{"formula": "Zr₄VB₃N₂", "sg": "R3̄m", "xc": "PET-OMat-S (machine-learned potential)", "formation energy [eV/atom]": -1.01}
{"formula": "Sn₂InN", "sg": "R3m", "xc": "SG4", "formation energy [eV/atom]": 0.17}
{"formula": "TiW₂O₈", "sg": "P3̄m1", "xc": "MACE-MPA-0+D3(BJ) (machine-learned potential)", "bulk modulus [GPa]": 54}
{"formula": "Ru₂FeAl", "sg": "Fm3̄m", "case": "-1.6% biaxial strain in the (110) plane", "xc": "LDA", "remark": "not the ground state", "density of states within about 0.2 eV of the Fermi level [states/eV per atom]": 0.783, "mean Fermi velocity [10⁵ m/s]": 3.023, "spin polarisation near the Fermi level [%]": 35.96, "largest spin moment on one atom [μB]": 2.420, "magnetocrystalline anisotropy (positive for an easy axis) [meV/atom]": -0.014, "magnetocrystalline anisotropy per volume (positive for an easy axis) [MJ/m³]": -0.178}
{"formula": "antiperovskite Ti₃InN", "xc": "MS-PBEl", "formation energy [eV/atom]": -0.87}
{"formula": "V₄Mo₃Ru", "sg": "P4/mmm", "xc": "r²SCAN", "reflectance at 589 nm [%]": 61.99, "refractive index at 193 nm": 0.812}
{"formula": "Mn₂NiMoO₆", "sg": "R3", "case": "at 4 GPa", "xc": "SOGGA11", "theoretical band gap [eV]": 0.00}
{"formula": "TlTaF₆", "sg": "R3̄", "xc": "PBEsol", "shear modulus (Hill average) [GPa]": 1.85, "Young's modulus (Hill average) [GPa]": 4.49, "Poisson's ratio (Hill average)": 0.216, "longitudinal speed of sound in a polycrystal [km/s]": 1.062, "transverse speed of sound in a polycrystal [km/s]": 0.639, "elastic Debye temperature [K]": 74.10}
{"formula": "V₂Cr₂Al₅", "sg": "Immm", "xc": "rVV10", "volume [Å³/atom]": 14.1}
{"formula": "Mg5Hg3", "sg": "Cmmm", "xc": "r²SCAN", "theoretical band gap [eV]": 0.00, "lab value": "Mg5Hg3 (hP16 (Mn5Si3 type), P63/mcm): band gap 0 eV (a metal, no gap)"}
{"formula": "C₆Cl₄O₆Ru₂", "sg": "C2/m", "case": "at 2 GPa", "xc": "r2SCAN+rVV10", "electron effective mass [m_e]": 2.27}
{"formula": "Li₄YSc₃Te₈", "sg": "C2/m", "xc": "r²SCAN", "hole mass (harmonic mean over directions) [m_e]": 0.273}
{"formula": "NaIn₂I₃", "sg": "Immm", "xc": "GAM", "remark": "without LO-TO splitting", "highest zone-center phonon [cm-1]": 102}
{"formula": "Ga3B3N4As2", "sg": "Amm2", "xc": "r2SCAN+D3(BJ)", "formation energy [eV/atom]": -0.04}
{"formula": "ordered Mg₀.₂₅Cd₀.₇₅Se₀.₂₅Te₀.₇₅", "sg": "P3m1", "xc": "SCAN", "volume [Å³/atom]": 33.0}
{"formula": "TaSiSe₂", "sg": "P6₃/mmc", "xc": "HSE06", "lowest optical phonon at the zone centre (negative if imaginary) [cm⁻¹]": 19.00}
{"formula": "ordered Hf₀.₅Zr₀.₅Fe₂", "sg": "F4̄3m", "xc": "LDA", "density of states within about 0.2 eV of the Fermi level [states/eV per atom]": 1.397, "spin polarisation near the Fermi level [%]": -21.91, "largest spin moment on one atom [μB]": 1.136}
{"formula": "GeSb₂S₄", "sg": "R3m", "case": "-1.6% biaxial strain in the (0001) plane", "xc": "PBEsol0", "theoretical smallest direct gap [eV]": 0.658}
{"formula": "Co₇Ni₂Cu", "sg": "P3m1", "case": "at 12 GPa", "xc": "PBEsol", "volume [Å³/atom]": 10.0}
{"formula": "Ca₂Ag₅Al₂", "sg": "P4/mmm", "xc": "PET-OMAD-S (machine-learned potential)", "volume [Å³/atom]": 20.2}
{"formula": "FeZnPb₂O₆", "sg": "R3", "xc": "PBEsol+DMFT", "largest lasting moment of a d shell in the paramagnet [μB]": 4.643, "largest instantaneous moment of a d shell [μB]": 4.683}
{"formula": "ordered In₀.₄Ga₀.₆As", "sg": "Imm2", "case": "+2% biaxial strain in the (001) plane", "xc": "r²SCAN", "volume [Å³/atom]": 25.4}
{"formula": "NiAs-type titanium monosulphide", "case": "at 3 GPa", "xc": "LDA", "volume [Å³/atom]": 13.7, "lab value": "TiS (P63/mmc) at ambient pressure: volume 15.18 Å³/atom (diffraction)"}
{"formula": "Y₃GaAl₃P₇", "sg": "R3m", "case": "on the lattice of In3GaAl3P7", "xc": "HSE06", "theoretical smallest direct gap [eV]": 1.899}
{"formula": "FrKNaSb", "sg": "P-3m1", "case": "on the lattice of FrRbNaSb", "xc": "LAK", "theoretical band gap [eV]": 0.54}
{"formula": "W₂Pt₄Ni₃", "sg": "C2/m", "case": "+2.4% uniaxial strain along [100], other dimensions held", "xc": "HSE06", "density of states within about 0.2 eV of the Fermi level [states/eV per atom]": 0.353}
{"formula": "VTi₂S₂Se₄", "sg": "P3m1", "xc": "HSE06+D3(BJ)", "magnetic moment [μB/atom]": 0.11}
{"formula": "La₆Co₂Mn", "sg": "P3̄1m", "xc": "SOGGA", "theoretical band gap [eV]": 0.00}
{"formula": "IrWO₄", "sg": "I4₁md", "case": "+0.8% uniaxial strain along [100]", "xc": "PBEsol", "volume [Å³/atom]": 11.1}
{"formula": "TiCu₅", "sg": "F4̄3m", "case": "+0.5% uniaxial strain along [110]", "xc": "BEEF-vdW", "density of states within about 0.2 eV of the Fermi level [states/eV per atom]": 0.713, "energy relative to the unstrained cell [meV/atom]": 0.142, "uniaxial stress, positive in tension [GPa]": 0.784}
{"formula": "Hf4MgN2Se", "sg": "P-6m2", "xc": "SevenNet-0 (machine-learned potential)", "lowest optical phonon at the zone centre (negative if imaginary) [cm⁻¹]": 34.73}
{"formula": "LaPd₂Al₂", "sg": "P4/nmm", "case": "+1.5% biaxial strain in the (001) plane", "xc": "optB88-vdW", "theoretical band gap [eV]": 0.00}